According to hybrid DFT (HSE06), Mg4ZnS5 in I-4m2 has a theoretical band gap of 4.17 eV. At the B3LYP level, Al2GaN3 in I-4m2 (+2.4% strain along [100], no Poisson relaxation) shows a theoretical band gap of 4.80 eV. Experiment gives Al2GaN3 (alloy, P63mc) a band gap of 4.87 eV (film, optical transmittance and reflectance).